tetragonal PbTiO3 [P4mm]
functional: revPBE+D3
volume: 12.8 Å³/atom
experiment: volume = 12.62 Å³/atom (298 K, diffraction)

hexagonal Mn3Ge
functional: HSE06
volume: 16.3 Å³/atom

hexagonal perovskite Nb4Ba5O15
functional: revPBE+D3
volume: 14.4 Å³/atom
experiment: volume = 14.28 Å³/atom (298 K, diffraction)

olivine-type Al2BeO4, based on the r2SCAN crystal structure
functional: mBJ
calculated E_gap: 8.38 eV
experiment: band gap = 9.0 eV (chrysoberyl, single crystal)

Tl3AsSe3 [R3m]
functional: B3LYP
remark: it relaxed far from the starting structure
calculated E_gap: 2.21 eV
experiment: band gap = 1.3 eV

Mo2C [Pbcn]
functional: r2SCAN+D4
volume: 12.3 Å³/atom

YTe3 [Cmcm]
functional: r2SCANh
volume: 30.6 Å³/atom

spinel Cr2ZnO4
functional: r2SCAN+rVV10
lattice parameter along the a axis: 8.294 Å
experiment: a = 8.332 Å (cubic spinel, single crystal, 300 K, X-ray diffraction)

Nb5Ge3 [I4/mcm]
functional: PBEsol
volume: 16.3 Å³/atom

Pb2MnO4 [P-421c]
functional: PBE
volume: 15.8 Å³/atom
experiment: volume = 14.98 Å³/atom (diffraction)

Fe2Ta [P63/mmc]
functional: rev-vdW-DF2
lattice parameter along the a axis: 4.725 Å
unit-cell edge length c: 7.790 Å
experiment: a = 4.825, c = 7.875 Å (C14)

Ni2TiIn [Fm-3m]
functional: HSEsol
net magnetic moment μ: 0.00 μB/atom

stibnite Sb2S3 [Pnma]
functional: LAK
volume: 27.9 Å³/atom
experiment: volume = 24.33 Å³/atom (225 K, diffraction)

cubic CoSe2 [Pa-3]
functional: r2SCAN+rVV10
lattice parameter along the a axis: 5.852 Å
experiment: a = 5.85 Å (C2 (pyrite type))

cubic CeO2
functional: r2SCANh
calculated minimum direct band gap: 3.26 eV
experiment: smallest direct gap = 3.37 eV (fluorite, powder, diffuse reflectance)

ZrLa2S5 [Pnma]
functional: PBE0
lattice parameter along the a axis: 11.551 Å
b-axis length: 8.193 Å
unit-cell edge length c: 7.412 Å
experiment: a = 11.478, b = 8.201, c = 7.38 Å (100 K, diffraction, on the paper's own axes)

In3Pd2 [P-3m1]
functional: rVV10
formation energy: -0.42 eV per atom
experiment: formation enthalpy = -276.2 kJ/mol (powder, 320 K, liquid-tin solution calorimetry)

GaF3 [R-3c]
functional: r2SCANh
lattice parameter along the a axis: 4.928 Å
unit-cell edge length c: 13.069 Å
experiment: a = 5.012, c = 12.99 Å (293 K, diffraction)

cubic BaZrO3 [Pm-3m]
functional: PBE0
volume: 14.7 Å³/atom
experiment: volume = 14.73 Å³/atom (diffraction)

zinc-blende GaP [F-43m]
functional: rVV10
zone-center transverse-optic mode frequency ωTO: 341 cm⁻¹
experiment: zone-centre TO phonon = 367 cm⁻¹ (300 K)

monoclinic GeP
functional: vdW-DF3-opt2
lattice parameter along the a axis: 14.933 Å
b-axis length: 3.678 Å
unit-cell edge length c: 9.147 Å
lattice parameter β: 99.28 deg
experiment: a = 15.195, b = 3.634, c = 9.194 Å (single crystal, single-crystal X-ray diffraction, on the paper's own axes)

rock salt ThC [Fm-3m]
functional: LDA
volume: 18.2 Å³/atom

Tl4PbTe3 [I4/mcm], on the r2SCAN+rVV10 structure
functional: PBE0
calculated E_gap: 0.90 eV
experiment: band gap = 0.19 eV (tetragonal, single crystal, ellipsometry / UV-vis diffuse reflectance)

Heusler GaTiNi2 [Fm-3m]
functional: PBE
formation energy: -0.54 eV per atom
experiment: formation enthalpy = -170 kJ/mol (give or take 0.023, by high-temperature direct reaction calorimetry)

Ru2Si3 [Pbcn]
functional: PBE0
calculated E_gap: 1.75 eV
experiment: band gap = 1.04 eV (orthorhombic, single crystal, from electrical measurements)

melilite-type CdSr2Ge2OS6
functional: B3LYP
calculated minimum direct band gap: 3.73 eV
experiment: band gap = 3.13 eV (powder, 295 K, diffuse reflectance)

hübnerite (WMnO4), geometry optimized at the r²SCAN+U level
functional: HSE06
remark: on the structure from r²SCAN+U, of the electrons alone, at long wavelengths
index of refraction (n): 2.17
birefringence magnitude: 0.144
experiment: refractive index = 2.22 (huebnerite, at 589 nm), size of the birefringence = 0.13 (hübnerite, single crystal, at 589 nm)

ZnBi2B2O7 [Pba2], r2SCAN-D4 optimized structure
functional: r2SCAN
electronic part of the relative permittivity (εel): 4.29

dolomite CaMgC2O6 [R-3]
functional: BEEF-vdW
formation energy: -2.19 eV per atom
experiment: formation enthalpy = -2324.5 kJ/mol (dolomite, 298 K)

Cr5Ge3 [I4/mcm]
functional: RPBE
volume: 13.7 Å³/atom

1T-TiSe2
functional: optB88-vdW
formation energy: -1.17 eV per atom

Ba(N3)2 [P21/m]
functional: r2SCAN+D3
static dielectric constant ε0: 6.8
experiment: static permittivity = 7.7